Calculated properties

## ordered In<sub>0.2</sub>Ga<sub>0.4</sub>Al<sub>0.4</sub>N (Imm2)
HSE06 results
calculated band gap: 2.70 eV

## Mg2InGa3O8 (R-3m)
PBEsol results
ε<sub>s</sub>: 10.6

## GaBNP (P3m1)
PBEsol results
remark: without LO-TO splitting
maximum zone-center phonon frequency (no LO-TO splitting): 1028 cm-1

## B3N2As (C222)
PET-MAD-S 1.6 (machine-learned potential) results
bulk modulus: 249 GPa

## YScF<sub>6</sub> (Fm-3m)
PET-MAD-S 1.6 (machine-learned potential) results
remark: without LO-TO splitting
maximum zone-center phonon frequency (no LO-TO splitting): 618 cm-1

## ordered Ba<sub>0.75</sub>Ca<sub>0.25</sub>Se (P4/mmm), uniaxial [110] strain of -3%
PBEsol results
lowest q = 0 optical phonon frequency ν<sub>opt</sub> (minus sign if imaginary): 36.80 cm-1
average ε<sub>∞</sub>: 5.680
directionally averaged long-wavelength refractive index: 2.383

## In4NP2Bi (P3m1)
TM results
ΔH<sub>f</sub>: 0.14 eV/atom

## ordered Cs<sub>0.5</sub>Rb<sub>0.5</sub>LiSnS<sub>2</sub> (Cm)
r2SCAN results
transverse sound velocity v<sub>t</sub> of the polycrystalline aggregate: 1.555 km/s
Debye characteristic temperature from elastic data: 168.9 K

## CaTiNiAs2 (I-4m2)
PET-OMat-S (machine-learned potential) results
cell volume per atom: 19.2 Å3/atom

## orthorhombic KNbO<sub>3</sub>, biaxial ε<sub>∥</sub> = -2.4%, (001) plane
LDA results
average ε<sub>∞</sub>: 5.290
directionally averaged long-wavelength refractive index: 2.300
expt.: unstrained KNbO3 (Amm2): electronic permittivity 4.69, refractive index 2.2 (single crystal, at 633 nm)

## Li<sub>2</sub>AlRhO<sub>4</sub> (P2/m)
r2SCAN results
remark: without LO-TO splitting
maximum zone-center phonon frequency (no LO-TO splitting): 636 cm-1

## CoIr<sub>3</sub>Sb<sub>4</sub>Te<sub>4</sub> (R3), biaxial ε<sub>∥</sub> = -2.4%, (0001) plane
SCAN+rVV10 results
strain energy per atom: 22.22 meV per atom
average in-plane stress (σ<sub>xx</sub> + σ<sub>yy</sub>)/2 (tensile > 0): -7.333 GPa

## BaWO3 (Pm-3m)
r²SCAN+rVV10 results
calculated band gap: 0.00 eV

## 2H-MoTe<sub>2</sub> (P6<sub>3</sub>/mmc)
optB88-vdW results
ΔH<sub>f</sub>: -0.21 eV/atom
expt.: MoTe2 (P21/m): formation enthalpy -84 kJ/mol, or -0.2902 eV/atom (powder, 298.15 K, quoted from O'Hare and Hope)

## Y2MoO6 (I-42m)
HSE06 results
calculated E<sub>g</sub>^dir: 5.366 eV

## ZnTaVO<sub>6</sub> (P1)
PBEsol results
bulk modulus: 28 GPa

## La3NOSe2 (C2/m)
r2SCAN results
effective mass of electrons: 0.84 m_e

## ordered Zn<sub>0.75</sub>Cd<sub>0.25</sub>S (Amm2)
PBEsol results
calculated E<sub>g</sub>^dir: 1.764 eV
expt.: Zn0.75Cd0.25S (alloy, P63mc): band gap 3.2 eV (film, optical absorption)

## LiScNiPb (F-43m)
HSE06 results
calculated band gap: 0.54 eV

## Cu2CdSiS4 (Pmn21), at 5 GPa
r²SCAN+D3(BJ)-ATM results
average ε<sub>∞</sub>: 6.796
directionally averaged long-wavelength refractive index: 2.607

## CsNaPH (P3m1)
r²SCAN+D4 results
remark: without LO-TO splitting
maximum zone-center phonon frequency (no LO-TO splitting): 2241 cm-1

## In<sub>2</sub>AlN<sub>2</sub>As (P3m1), keeping the In<sub>2</sub>AlN<sub>2</sub>P lattice
PBEsol results
remark: without LO-TO splitting
maximum zone-center phonon frequency (no LO-TO splitting): 727 cm-1

## GePb4C (Cm)
PBEsol results
calculated band gap: 0.00 eV

## ZnNiSb (F-43m)
r²SCAN+rVV10 results
ΔH<sub>f</sub>: -0.24 eV/atom